Relaxed structures from a DFT study of interstitial Au in WO3 (P21/c)

They can include metastable forms and reference structures, such as a clean host or a free molecule. Learned potentials proposed many of the starting structures, and made any amorphous part.

A periodic cell (AuO120W40, charge +3), relaxed in r2SCAN with forces of up to 0.17 eV/Å left:
161
Lattice="5.0934 -10.3897 7.7434 -10.3788 -5.1948 -7.7494 5.4774 -10.3897 -7.7316" pbc="T T T"
W -3.673 -14.392 -13.74
O -3.7 -14.568 -11.703
O -1.04 -16.596 -11.581
O -6.266 -11.353 -11.58
W -3.739 -14.17 -9.97
O -0.009 -18.408 -9.892
O -2.614 -17.994 -9.937
W 1.635 -14.282 -9.932
O 0.005 -13.255 -9.867
O -5.275 -13.197 -9.894
O -2.602 -12.777 -9.94
O -2.227 -20.59 -9.477
O -4.82 -15.79 -9.477
O -2.233 -15.392 -9.498
O -7.51 -10.166 -9.504
O -2.182 -10.221 -9.494
W -1.053 -21.977 -9.431
W -1.078 -16.797 -9.408
O 0.446 -15.817 -9.434
W -0.945 -11.728 -9.41
W -6.357 -11.562 -9.417
O -4.826 -10.599 -9.385
O 0.463 -10.613 -9.382
O 1.53 -19.158 -7.788
O -3.717 -14.021 -7.832
O 1.509 -14.019 -7.769
O -3.691 -8.751 -7.8
O -1.121 -22.4 -7.728
O -1.165 -17.17 -7.688
O -6.522 -11.98 -7.714
O -1.137 -12.013 -7.688
O 4.085 -11.974 -7.656
O -6.426 -6.815 -7.718
O -0.081 -20.544 -6.073
W 1.486 -19.561 -6.086
O 5.175 -15.359 -6.066
W 1.436 -14.417 -6.06
W -3.676 -14.257 -6.108
O -5.396 -10.042 -6.118
W -3.731 -9.103 -6.086
W 1.52 -9.105 -6.059
O -8.004 -5.381 -6.072
O -5.426 -4.971 -6.071
O 2.622 -20.961 -6.045
O -2.738 -15.781 -6.012
O 2.58 -15.802 -6.005
O -0.127 -15.359 -6.031
O -2.711 -10.592 -6.045
O 2.578 -10.573 -6.003
O 5.184 -10.153 -6.026
O -0.092 -10.124 -6.034
O -4.845 -12.58 -5.806
O 2.984 -23.555 -5.584
O 0.371 -23.137 -5.583
O -2.305 -18.388 -5.57
O 0.38 -17.963 -5.571
O -2.301 -13.17 -5.557
O 0.362 -12.752 -5.58
O 5.647 -12.763 -5.603
W -6.361 -11.553 -5.619
O -7.6 -8.015 -5.586
O -2.284 -7.981 -5.557
O 2.982 -7.963 -5.563
O -4.899 -7.541 -5.594
O 0.374 -7.542 -5.588
W -6.451 -6.615 -5.552
W -1.124 -22.103 -5.549
O 2.998 -18.384 -5.547
W -1.144 -16.992 -5.538
W 4.156 -16.982 -5.516
O 2.954 -13.194 -5.538
W 4.088 -11.803 -5.529
W -1.066 -11.66 -5.545
W -1.129 -6.517 -5.539
O 1.408 -19.835 -3.925
O 1.376 -14.561 -3.911
O 6.64 -14.585 -3.922
O -6.398 -11.252 -3.886
O -3.907 -9.389 -3.94
O 1.388 -9.379 -3.908
O -3.89 -4.217 -3.925
O 4.111 -21.789 -3.821
O -1.216 -16.607 -3.819
O 4.099 -16.574 -3.813
O -4.014 -14.621 -3.799
O -1.187 -11.353 -3.824
O 4.077 -11.399 -3.818
O -1.185 -6.177 -3.822
O -5.621 -13.265 -2.321
W 1.527 -19.508 -2.207
W 6.611 -19.354 -2.188
O 2.481 -17.979 -2.225
O -2.817 -17.945 -2.19
O 7.736 -17.945 -2.23
W 1.33 -14.164 -2.198
W 6.636 -14.206 -2.208
O -0.217 -13.188 -2.166
O -2.826 -12.747 -2.157
W -3.939 -8.987 -2.227
W 1.419 -9.003 -2.196
O -2.789 -7.589 -2.201
O 2.501 -7.566 -2.225
W 1.331 -3.777 -2.211
O -2.822 -2.411 -2.161
O -0.169 -18.469 -2.123
O 5.055 -18.413 -2.12
O 5.08 -13.209 -2.119
O 2.48 -12.77 -2.14
O -0.175 -8.029 -2.111
O -0.216 -2.824 -2.102
W -3.755 -14.253 -1.928
O 8.138 -20.576 -1.731
W -1.122 -16.99 -1.707
W 4.008 -16.772 -1.654
O 0.242 -15.805 -1.71
O 5.539 -15.797 -1.674
O -2.395 -15.366 -1.744
O 2.842 -15.385 -1.714
W -1.227 -11.55 -1.656
W 4.063 -11.606 -1.664
O -5 -10.616 -1.691
O 0.294 -10.581 -1.652
O -2.404 -10.173 -1.719
O 2.89 -10.181 -1.734
W -1.197 -6.473 -1.656
O 0.268 -5.411 -1.686
O -2.404 -5.025 -1.725
O -5.058 -15.794 -1.627
O 1.289 -14 -0.051
O 6.626 -13.99 -0.051
O -4.036 -13.916 -0.051
O 1.333 -3.598 -0.051
O 6.639 -19.147 -0.032
O -1.318 -11.976 0.045
O 1.436 -8.739 0.01
O 3.927 -17.17 0.057
O 3.996 -11.893 0.079
O -1.319 -6.808 0.059
O 2.367 -15.802 1.72
O 7.677 -15.778 1.72
O 4.986 -15.329 1.69
W 1.2 -14.411 1.655
W 6.552 -14.353 1.66
O -0.23 -10.155 1.676
W 1.295 -9.165 1.711
O 2.356 -5.436 1.718
W 1.217 -3.974 1.655
O 2.416 -10.607 1.762
O 4.923 -9.959 1.907
O 5.495 -12.716 2.096
O 2.811 -13.247 2.153
O 0.21 -12.766 2.158
W -1.326 -11.78 2.195
W 3.898 -11.846 2.191
O 0.23 -7.545 2.178
O 2.913 -8.06 2.451
Au 4.455 -8.95 3.602
O 6.441 -14.545 3.815
O 1.151 -9.416 3.846
O 3.882 -11.504 3.936
W 3.811 -11.594 6.104

A periodic cell (AuO48W16, charge +3), relaxed in r2SCAN with forces of up to 0.26 eV/Å left:
65
Lattice="0 -10.3897 0 10.5708 0 0.0118 5.0934 -5.1948 7.7434" pbc="T T T"
O 9.161 -6.78 0.033
O 3.807 -6.929 0.123
O 3.891 -1.57 0.055
O 10.329 -10.181 1.589
W 6.522 -9.207 1.647
O 4.992 -5.014 1.646
W 1.268 -4.041 1.637
O 7.721 -10.564 1.668
O 5.023 -10.213 1.689
W 1.187 -9.099 1.658
O 7.666 -5.325 1.725
O 10.304 -5.005 1.682
W 6.416 -3.962 1.739
O 2.411 -10.506 1.811
O 2.425 -5.422 1.755
W 9.216 -1.468 2.014
O 5.434 -2.389 2.127
O 10.754 -2.409 2.076
W 3.831 -11.737 2.213
O 8.034 -7.974 2.194
O 5.436 -7.587 2.151
O 10.697 -7.558 2.152
W 9.13 -6.53 2.215
O 2.756 -2.797 2.162
O 8.067 -2.802 2.2
W 3.9 -6.647 2.282
O 2.735 -7.997 2.407
O 9.22 -11.33 3.799
O 6.442 -9.407 3.814
O 6.462 -4.181 3.829
O 11.754 -4.227 3.841
O 3.875 -11.432 3.939
O 9.1 -6.166 3.929
O 11.49 -9.376 3.962
O 3.989 -6.116 3.972
Au 9.521 -9.48 4.447
O 7.571 -12.692 5.497
W 6.309 -9.171 5.549
O 12.906 -7.522 5.527
W 6.544 -3.749 5.542
O 4.899 -13.257 5.644
O 10.158 -13.251 5.598
O 12.811 -12.782 5.604
O 4.909 -7.995 5.577
O 10.174 -7.995 5.595
O 7.547 -7.575 5.611
W 11.678 -4.029 5.572
O 8.098 -10.142 5.811
W 11.963 -8.964 5.813
O 13.316 -10.137 5.947
W 14.308 -11.839 6.043
O 5.343 -10.654 5.993
W 3.973 -6.333 6.027
O 10.636 -5.469 5.997
O 13.317 -4.961 6.02
O 8.008 -4.891 6.048
W 8.929 -6.474 6.08
W 9.252 -11.758 6.206
O 5.461 -5.383 6.153
O 10.703 -10.734 6.372
O 11.659 -14.008 7.673
O 6.489 -13.887 7.711
O 6.456 -8.906 7.651
O 11.723 -8.701 7.692
O 14.319 -6.819 7.753

A periodic cell (AuO120W40, charge +1), relaxed in r2SCAN:
161
Lattice="5.0934 -10.3897 7.7434 -10.3788 -5.1948 -7.7494 5.4774 -10.3897 -7.7316" pbc="T T T"
W -3.648 -14.384 -13.823
O -3.696 -14.608 -11.666
O -1.015 -16.566 -11.558
O -6.283 -11.363 -11.565
W -3.728 -14.179 -9.962
O 0.006 -18.391 -9.912
O -2.582 -17.994 -9.937
W 1.549 -14.192 -9.936
O -5.265 -13.198 -9.921
O 0.028 -13.193 -9.903
O -2.575 -12.79 -9.941
W -1.047 -21.996 -9.397
O -2.222 -20.597 -9.439
W -1.063 -16.784 -9.402
O -4.802 -15.793 -9.441
O 0.465 -15.792 -9.425
O -2.219 -15.388 -9.439
W -6.331 -11.593 -9.403
W -1.053 -11.585 -9.393
O -4.81 -10.601 -9.404
O -7.499 -10.205 -9.442
O -2.218 -10.198 -9.426
O 1.52 -19.164 -7.79
O -3.763 -13.964 -7.796
O 1.53 -13.962 -7.798
O -3.759 -8.761 -7.787
O -1.13 -22.403 -7.691
O -1.133 -17.201 -7.696
O -6.418 -12.024 -7.702
O -1.135 -12.013 -7.689
O 4.153 -12.028 -7.683
O -6.421 -6.812 -7.695
O -0.086 -20.567 -6.066
W 1.427 -19.56 -6.08
O -0.074 -15.375 -6.082
O 5.205 -15.377 -6.061
W -3.829 -14.367 -6.089
W 1.434 -14.367 -6.089
O -5.358 -10.185 -6.081
O -0.07 -10.183 -6.071
O 5.214 -10.191 -6.068
W -3.838 -9.177 -6.083
W 1.46 -9.193 -6.083
O -7.955 -5.384 -6.051
O 2.596 -20.957 -6.021
O -2.671 -15.768 -6.046
O 2.606 -15.772 -6.043
O -2.673 -10.575 -6.04
O 2.616 -10.585 -6.045
O -5.357 -4.995 -6.041
O 0.368 -23.171 -5.57
O -2.307 -18.379 -5.551
O 0.378 -17.96 -5.575
O -4.907 -12.777 -5.572
O 0.372 -12.777 -5.58
O 5.661 -12.785 -5.558
O -4.919 -7.584 -5.576
O 0.386 -7.585 -5.566
O 2.949 -23.558 -5.521
W -1.156 -22.178 -5.526
O 2.972 -18.37 -5.543
W -1.166 -16.977 -5.536
W 4.093 -16.954 -5.527
O -2.313 -13.175 -5.543
O 2.971 -13.184 -5.544
W -6.432 -11.774 -5.536
W -1.16 -11.773 -5.541
W 4.134 -11.796 -5.531
O -7.604 -7.994 -5.548
O -2.308 -7.985 -5.545
O 2.975 -7.988 -5.534
W -6.457 -6.6 -5.532
W -1.137 -6.602 -5.526
O 1.389 -19.8 -3.914
O -3.899 -14.627 -3.918
O 1.387 -14.629 -3.939
O 6.686 -14.621 -3.911
O -3.904 -9.405 -3.93
O 1.385 -9.414 -3.929
O -3.886 -4.202 -3.927
O 4.071 -21.744 -3.795
O -1.198 -16.563 -3.829
O 4.076 -16.557 -3.819
O -6.472 -11.362 -3.829
O -1.188 -11.37 -3.829
O 4.093 -11.375 -3.823
O -1.188 -6.18 -3.82
W 1.357 -19.387 -2.207
W 6.646 -19.384 -2.196
O -0.176 -18.398 -2.166
O 5.117 -18.39 -2.165
O -2.771 -17.996 -2.198
O 2.518 -17.999 -2.192
O 7.808 -17.995 -2.185
W -3.944 -14.231 -2.212
W 1.351 -14.232 -2.233
W 6.664 -14.21 -2.204
O -5.452 -13.202 -2.174
O -0.163 -13.205 -2.168
O 5.125 -13.2 -2.171
O -2.775 -12.812 -2.213
O 2.53 -12.843 -2.198
W -3.945 -8.986 -2.223
W 1.362 -8.983 -2.228
O -0.176 -8.008 -2.174
O -2.779 -7.602 -2.198
O 2.515 -7.602 -2.212
W 1.357 -3.813 -2.208
O -0.167 -2.812 -2.172
O -2.767 -2.409 -2.199
O 5.565 -20.985 -1.661
O 8.167 -20.598 -1.682
W -1.257 -16.807 -1.662
O -5.004 -15.801 -1.663
O 0.271 -15.805 -1.684
O 5.55 -15.792 -1.669
O -2.409 -15.399 -1.706
O 2.86 -15.418 -1.696
W -1.317 -11.626 -1.693
W 4.082 -11.611 -1.688
O -5.014 -10.597 -1.681
O 0.255 -10.597 -1.676
O -2.427 -10.206 -1.737
O 2.886 -10.211 -1.733
W -1.249 -6.404 -1.664
O 0.276 -5.408 -1.674
O -2.412 -5.008 -1.712
W 4.038 -16.799 -1.648
O -3.944 -13.96 -0.052
O 6.625 -19.156 -0.043
O 1.325 -13.987 -0.023
O 6.61 -13.967 -0.036
O -1.395 -11.991 0.034
O 4.025 -11.993 0.044
Au 1.389 -11.671 0.018
O 1.337 -8.731 -0.042
O -1.327 -6.815 0.042
O 1.334 -3.579 -0.048
O 3.962 -17.204 0.061
O 2.415 -15.781 1.721
O 7.698 -15.785 1.7
O 5.011 -15.374 1.686
W 1.258 -14.408 1.722
W 6.545 -14.393 1.667
O 2.428 -10.554 1.733
O -0.278 -10.158 1.713
O 5.026 -10.176 1.689
W 1.229 -9.113 1.679
O 2.419 -5.392 1.697
W 1.255 -4.001 1.656
O 2.79 -13.157 2.198
O 0.136 -12.775 2.174
O 5.482 -12.778 2.203
W -1.39 -11.765 2.23
W 3.975 -11.773 2.237
O 2.782 -7.976 2.206
O 0.181 -7.563 2.168
O 6.497 -14.62 3.829
O 1.208 -9.404 3.829
O 3.921 -11.357 3.941
W 3.839 -11.607 6.088

A periodic cell (AuO48W16, charge +1), relaxed in r2SCAN with forces of up to 0.34 eV/Å left:
65
Lattice="0 -10.3897 0 10.5708 0 0.0118 5.0934 -5.1948 7.7434" pbc="T T T"
O 3.963 -1.642 0.044
O 4.046 -6.783 0.053
O 9.311 -1.545 0.056
O 4.998 -10.196 1.643
W 6.515 -9.229 1.631
W 1.14 -9.032 1.644
O 10.289 -4.995 1.641
O 2.369 -10.622 1.703
O 7.69 -10.623 1.719
O 2.405 -5.466 1.707
O 7.637 -5.418 1.685
W 1.283 -4.044 1.66
W 6.367 -3.849 1.675
O 10.318 -10.197 1.768
O 4.963 -4.988 1.782
O 8.1 -2.893 2.036
O 2.841 -8.08 2.055
O 8.099 -8.034 2.145
O 10.767 -7.538 2.065
W 9.05 -6.438 2.135
O 5.473 -2.344 2.115
W 9.223 -1.492 2.122
W 3.741 -11.695 2.166
O 5.516 -7.59 2.162
W 3.949 -6.654 2.183
O 2.811 -2.862 2.202
O 10.786 -2.423 2.155
O 6.426 -9.411 3.835
O 11.9 -9.326 3.824
O 11.749 -4.263 3.821
O 6.566 -4.185 3.785
O 9.108 -11.528 3.88
O 3.866 -11.363 3.891
Au 9.123 -9.137 3.866
O 3.827 -6.322 3.919
O 9.142 -6.153 3.87
O 4.896 -13.289 5.529
O 12.826 -12.773 5.501
W 6.552 -3.912 5.526
W 11.728 -3.809 5.525
O 10.145 -13.28 5.59
O 7.558 -12.809 5.621
W 11.891 -9.109 5.58
W 6.412 -9.001 5.56
O 4.844 -8.084 5.636
O 10.173 -8.051 5.564
O 7.538 -7.59 5.571
O 12.832 -7.567 5.685
O 10.638 -10.65 5.928
O 5.388 -5.475 5.932
W 14.512 -11.765 6.031
O 7.944 -10.246 6.029
O 13.269 -10.227 6.022
O 7.996 -5.037 6
O 13.287 -4.971 6.019
W 9.127 -11.648 6.067
O 5.355 -10.659 6.06
W 9.211 -6.493 6.073
W 14.4 -6.403 6.052
O 10.675 -5.452 6.071
O 6.34 -14.055 7.641
O 11.7 -14.008 7.668
O 14.326 -12.068 7.748
O 11.568 -8.868 7.667
O 6.454 -8.824 7.695

A periodic cell (AuO120W40, charge +1), relaxed in r2SCAN with forces of up to 0.19 eV/Å left:
161
Lattice="5.0934 -10.3897 7.7434 -10.3788 -5.1948 -7.7494 5.4774 -10.3897 -7.7316" pbc="T T T"
W -3.66 -14.349 -13.816
O -3.715 -14.588 -11.674
O -1.028 -16.551 -11.553
O -6.302 -11.336 -11.575
W -3.762 -14.168 -9.966
W 1.531 -14.18 -9.961
O -0.009 -18.38 -9.905
O -2.613 -17.97 -9.932
O -5.296 -13.185 -9.938
O 0.003 -13.183 -9.916
O -2.605 -12.775 -9.95
O -2.237 -15.374 -9.452
O -7.529 -10.192 -9.453
O -2.244 -10.18 -9.459
W -1.094 -21.956 -9.401
O -2.254 -20.571 -9.443
W -1.08 -16.767 -9.417
O -4.827 -15.778 -9.432
O 0.443 -15.779 -9.425
W -6.362 -11.582 -9.412
W -1.078 -11.578 -9.415
O -4.838 -10.586 -9.423
O 1.512 -19.147 -7.794
O -3.804 -13.936 -7.82
O 1.535 -13.944 -7.813
O -3.784 -8.747 -7.795
O -1.175 -22.376 -7.696
O -1.161 -17.175 -7.696
O -6.442 -11.998 -7.707
O -1.164 -11.982 -7.709
O 4.132 -11.993 -7.695
O -6.434 -6.814 -7.683
O -0.096 -20.552 -6.078
W 1.445 -19.567 -6.09
O -2.699 -15.736 -6.059
O -0.043 -15.368 -6.084
O 5.207 -15.369 -6.056
W -3.892 -14.35 -6.116
W 1.457 -14.333 -6.105
O -5.372 -10.17 -6.079
O -0.077 -10.151 -6.072
O 5.195 -10.158 -6.058
W -3.879 -9.141 -6.088
W 1.47 -9.141 -6.081
O -5.385 -4.973 -6.068
O 2.59 -20.963 -6.049
O 2.627 -15.74 -6.045
O -2.686 -10.549 -6.045
O 2.607 -10.548 -6.048
O -7.979 -5.37 -6.042
O 0.352 -23.143 -5.582
O -2.339 -18.365 -5.569
O 0.341 -17.965 -5.601
W -1.187 -16.991 -5.6
O -2.339 -13.141 -5.578
O 2.964 -13.142 -5.555
O -4.932 -12.753 -5.598
O 5.652 -12.753 -5.568
O 0.357 -12.744 -5.628
W -1.167 -11.679 -5.558
O -4.929 -7.562 -5.576
O 0.36 -7.558 -5.572
O 2.959 -23.552 -5.549
W -1.17 -22.129 -5.539
O 2.945 -18.36 -5.546
W 4.097 -16.956 -5.532
W -6.473 -11.764 -5.541
W 4.128 -11.752 -5.526
O -7.61 -7.97 -5.549
O -2.33 -7.978 -5.544
O 2.957 -7.956 -5.54
W -6.479 -6.564 -5.534
W -1.177 -6.584 -5.53
O 1.366 -19.783 -3.93
O -1.221 -16.561 -3.857
O -3.965 -14.571 -3.921
O 1.45 -14.575 -3.912
O 6.659 -14.585 -3.913
Au -1.287 -14.248 -3.896
O -3.917 -9.404 -3.923
O 1.376 -9.4 -3.924
O -3.905 -4.208 -3.938
O 4.077 -21.738 -3.825
O 4.068 -16.558 -3.822
O -6.497 -11.359 -3.83
O -1.211 -11.302 -3.836
O 4.076 -11.346 -3.818
O -1.221 -6.159 -3.827
W 1.336 -19.381 -2.22
W 6.649 -19.394 -2.211
O -0.206 -18.392 -2.17
O 5.085 -18.395 -2.158
O -2.797 -17.995 -2.198
O 2.478 -17.972 -2.201
O 7.765 -17.972 -2.204
W -3.985 -14.178 -2.194
W 1.422 -14.214 -2.182
W 6.609 -14.165 -2.206
O -5.504 -13.193 -2.151
O -0.175 -13.179 -2.182
O 5.078 -13.183 -2.172
O -2.81 -12.778 -2.174
O 2.501 -12.772 -2.174
W -3.956 -8.985 -2.217
W 1.34 -8.975 -2.219
O -0.197 -7.991 -2.178
O -2.799 -7.59 -2.207
O 2.49 -7.579 -2.211
W 1.33 -3.806 -2.215
O -0.2 -2.8 -2.173
O -2.796 -2.391 -2.218
O 5.536 -20.968 -1.671
O 8.135 -20.58 -1.707
W 4.048 -16.833 -1.663
O -5.046 -15.782 -1.687
O 0.227 -15.782 -1.694
O 5.523 -15.781 -1.676
O -2.463 -15.423 -1.701
O 2.853 -15.397 -1.698
W -1.258 -11.567 -1.651
W 4.023 -11.564 -1.659
O -5.042 -10.585 -1.682
O 0.26 -10.578 -1.668
O -2.434 -10.19 -1.698
O 2.861 -10.173 -1.704
W -1.276 -6.394 -1.67
O 0.25 -5.394 -1.684
O -2.434 -4.995 -1.716
W -1.274 -16.813 -1.647
O -3.971 -13.958 -0.054
O 1.304 -13.959 -0.053
O 1.319 -8.752 -0.058
O 6.614 -19.131 -0.046
O 3.944 -17.212 0.046
O 6.579 -13.958 -0.05
O 3.944 -11.981 0.047
O -1.35 -6.804 0.037
O 1.309 -3.566 -0.05
O -1.328 -11.994 0.05
W 1.227 -9.158 1.648
O 2.393 -15.775 1.683
O 7.67 -15.753 1.71
O 4.976 -15.363 1.669
W 1.239 -14.382 1.656
W 6.491 -14.368 1.658
O 2.396 -10.559 1.704
O -0.288 -10.167 1.66
O 4.991 -10.166 1.657
O 2.411 -5.362 1.699
W 1.235 -3.973 1.657
O 2.762 -13.175 2.182
O 0.168 -12.766 2.169
O 5.443 -12.758 2.161
W -1.351 -11.772 2.201
W 3.899 -11.77 2.201
O 2.761 -7.967 2.193
O 0.158 -7.568 2.15
O 6.458 -14.591 3.817
O 1.177 -9.4 3.813
O 3.874 -11.358 3.91
W 3.823 -11.605 6.071

A periodic cell (AuO48W16, charge +1), relaxed in r2SCAN with forces of up to 0.17 eV/Å left:
65
Lattice="0 -10.3897 0 10.5708 0 0.0118 5.0934 -5.1948 7.7434" pbc="T T T"
Au 3.923 -9.087 0.006
O 9.355 -6.842 0.027
O 3.875 -6.651 0.029
O 4.071 -1.645 0.01
O 9.149 -1.46 0.071
O 7.738 -5.404 1.637
O 10.336 -4.939 1.639
W 6.579 -4.003 1.641
O 2.437 -10.599 1.703
O 5.074 -10.15 1.66
W 1.258 -9.198 1.687
W 6.53 -8.966 1.701
O 5.031 -4.941 1.699
W 1.183 -3.796 1.658
O 10.293 -10.13 1.763
O 7.684 -10.554 1.906
O 2.402 -5.327 1.852
O 5.492 -7.484 2.018
O 10.786 -2.277 2.007
W 4.011 -11.792 2.196
W 9.081 -11.689 2.192
O 2.83 -7.976 2.153
O 8.138 -7.971 2.202
O 10.823 -7.541 2.192
W 9.298 -6.544 2.183
W 3.806 -6.438 2.2
O 2.851 -2.784 2.179
O 8.132 -2.835 2.154
O 5.556 -2.363 2.174
O 11.875 -9.432 3.835
O 6.404 -9.243 3.817
O 6.549 -4.264 3.797
O 11.709 -4.048 3.795
O 9.239 -11.479 3.939
O 3.972 -11.353 3.897
O 3.943 -6.226 3.931
O 9.23 -6.115 3.883
O 4.968 -13.215 5.526
O 12.917 -12.705 5.534
W 6.465 -8.896 5.542
O 10.232 -8.033 5.527
O 7.597 -7.499 5.535
W 6.5 -4.002 5.525
W 11.798 -3.723 5.521
O 7.59 -12.771 5.589
W 11.862 -9.209 5.575
O 12.86 -7.566 5.6
O 10.238 -13.186 5.74
O 4.888 -7.999 5.72
O 8.007 -10.1 5.909
O 13.299 -4.925 5.923
W 4.03 -11.693 6.043
W 9.008 -11.596 6.006
O 10.658 -10.592 5.992
O 13.347 -10.188 6.027
W 9.326 -6.544 6.02
O 5.364 -5.42 5.989
O 10.732 -5.405 6.006
O 8.031 -4.983 5.986
O 5.444 -10.584 6.052
W 14.3 -6.439 6.07
O 6.367 -14.021 7.698
O 11.876 -14.006 7.709
O 6.531 -8.778 7.676
O 11.703 -8.79 7.672

A periodic cell (AuO48W16, charge +2, atomic moments summing to 0.9 μB), relaxed in r2SCAN with forces of up to 0.20 eV/Å left:
65
Lattice="0 -10.3897 0 10.5708 0 0.0118 5.0934 -5.1948 7.7434" pbc="T T T"
O 9.373 -1.639 0.044
O 4.107 -6.863 0.135
O 9.134 -6.815 0.144
O 3.929 -1.62 0.074
O 7.759 -10.572 1.676
O 5.032 -10.183 1.737
O 10.329 -10.179 1.724
W 6.563 -9.221 1.687
W 1.169 -9.048 1.732
O 2.444 -5.431 1.679
O 10.321 -5.004 1.728
W 1.287 -4.064 1.688
W 6.484 -3.925 1.677
O 2.388 -10.572 1.772
O 7.676 -5.353 1.818
O 5.033 -4.991 1.79
O 8.139 -2.81 2.08
O 5.523 -2.278 2.14
W 9.317 -11.819 2.208
W 3.759 -11.697 2.212
O 2.81 -8.023 2.203
O 10.735 -7.546 2.173
O 2.824 -2.842 2.194
O 10.837 -2.393 2.22
O 8.051 -8 2.333
O 5.505 -7.624 2.349
W 3.985 -6.644 2.264
W 9.1 -6.537 2.268
O 11.777 -9.398 3.84
Au 6.566 -11.992 3.925
O 9.193 -11.433 3.929
O 11.813 -4.262 3.858
O 6.519 -3.98 3.89
O 3.842 -11.41 3.952
O 6.541 -9.77 3.985
O 3.83 -6.197 3.959
O 9.191 -6.153 3.974
O 4.941 -8.06 5.529
O 7.601 -7.636 5.533
O 10.174 -13.267 5.588
O 12.858 -12.809 5.597
W 11.678 -9.081 5.565
O 10.19 -8.033 5.594
O 12.864 -7.629 5.639
W 11.727 -3.814 5.558
O 4.871 -13.26 5.749
O 7.549 -12.717 5.711
W 6.463 -9.014 5.662
W 6.357 -3.942 5.7
O 10.686 -10.659 6.033
O 5.39 -5.473 5.956
O 13.236 -10.204 6.081
W 14.304 -6.492 6.08
W 9.154 -6.413 6.115
O 10.668 -5.438 6.133
O 7.976 -5.004 6.058
O 13.267 -5.029 6.14
W 9.132 -11.649 6.173
W 14.375 -11.611 6.183
O 5.332 -10.644 6.197
O 8.036 -10.215 6.192
O 6.421 -13.995 7.731
O 11.69 -13.949 7.748
O 6.415 -8.798 7.702
O 11.625 -8.831 7.701
